Computed values

| formula | symmetry | case | method | average volume per atom [Å³/atom] | experiment |
|---|---|---|---|---|---|
| rhombohedral NaLiClBr | #160 | ε_[0001] = -1.5%, uniaxial | GGA-PBE | 21.9 | - |
| KC | I41/acd | - | PBE+D3 | 26.1 | volume 26.00 Å³/atom (diffraction) |